Computed values

Calculations on CsMnC3N3 (space group Fm-3m) (-0.75% [111] uniaxial strain) with WC yield a density of states within about 0.4 eV of the Fermi energy of 0.227 states/eV per atom, an electron spin polarization in an energy window around EF of -92.71 % and a maximum atom-resolved spin moment of 1.399 Bohr magnetons.

Calculations on Ti3Nb2Ru3 (space group Cmmm) (+1.5% shear strain between [010] and [100]) with r2SCAN meta-GGA yield a density of states within about 0.2 eV of the Fermi energy of 0.704 states/eV per atom, an energy difference ΔE with respect to the unstrained lattice of 0.661 meV/atom and a shear stress of 1.011 GPa.

With SCAN+rVV10, we obtain for K2Ag (space group P6/mmm) a density of states within about 0.2 eV of the Fermi energy of 0.386 states/eV per atom and an avg. Fermi velocity vF of 6.678 10⁵ m/s.

Calculations on C10H12N2O8S2 (space group P-1) (1 GPa) with r2SCANh yield a theoretical energy gap of 4.86 eV.

Calculations on InGaAlN3 (space group P3m1) with PET-MAD-S 1.6 (machine-learned potential) yield a lowest Γ-point phonon frequency excluding acoustic modes (imaginary reported as negative) of 97.17 cm^-1.

With r2SCAN meta-GGA, we obtain for MnAu8Cu2 (space group C2/m) an atomic volume of 16.3 Å^3/atom.

With MACE-MPA-0 (machine-learned potential), we obtain for Sc2Rh4Pd2B (space group I4/mmm) a formation energy of -0.79 eV per atom.

With DFT (PBEsol), we obtain for LaRhSi2 (space group Cmcm) (+1% [010] uniaxial strain) an atomic volume of 18.9 Å^3/atom.

Calculations on Cs2PtI6 (space group Fm-3m) (+1.5% biaxial strain in the (111) plane) with r2SCAN meta-GGA yield an electron effective mass m* of 0.43 mₑ.

With BEEF-vdW, we obtain for Cu2HfTe3 (space group C2/m) (-2.4% [100] uniaxial strain) an atomic volume of 25.5 Å^3/atom. Experiment gives unstrained Cu2HfTe3 (C2/m) a volume of 24.42 Å³/atom (diffraction).

With HSE06 hybrid DFT, we obtain for In2Ga5P6Sb (space group R3m) (+2.25% biaxial strain parallel to (0001), zero out-of-plane strain) an average distance from each atom to its closest neighbor of 2.423 angstrom, a shortest Sb nearest-neighbour distance of 2.580 angstrom and a d_max from Sb to its first coordination shell of 2.831 angstrom.

Calculations on Hf4FeZn3 (space group P4/mmm) (spins alternating (001) planes) with DFT-LDA yield a net magnetic moment μ of 0.00 μ_B/atom.